DFT results

tetragonal Nb2Cu (I4/mcm) was studied in PET-OMat-S (machine-learned potential) (remark: without LO-TO splitting), where its highest optical phonon frequency at Γ equals 293 cm^-1.
3R-WS2 was studied in optB86b-vdW (remark: without LO-TO splitting), where its highest optical phonon frequency at Γ equals 428 cm^-1. When WS2 (P63/mmc) is measured, the highest zone-centre phonon is 438.3 cm⁻¹ (powder, 300 K, infrared reflectance).